Calculated properties

DFT (r2SCAN) predicts that Ga₂Al₂As₃P in Fmm2 has a mass per unit volume of 4.201 g/cm^3, an average nearest-neighbor distance ⟨d_NN⟩ of 2.407 Å, a unit cell dimension a of 7.952 Å, a unit-cell edge length b of 7.952 Å, a c lattice constant of 11.23 Å and an avg. distance from As to its 4 NNs of 2.451 Å.
DFT-PBEsol predicts that AgInTe₂ (silver indium ditelluride) in R3m has a V/N of 33.3 Å³ per atom. In experiments on AgInTe2 (I-42d), the volume is 33.02 Å³/atom (diffraction).
PBE+D3(BJ) gives a 2D sheet of SbGaSe₂Te in R3m (2-layer-thick film) (remark: doubtful) a work function Φ of 4.15 eV.
DFT-PBE predicts that P at the Ge position in Sn₂CGe in R3m (doped with 14.3% phosphorus) has a unit cell dimension a of 3.979 Å, a c lattice constant of 19.93 Å, a ⟨d⟩ from the doped site to its 4 NNs of 2.575 Å and a relative change in volume per atom of -0.348 %.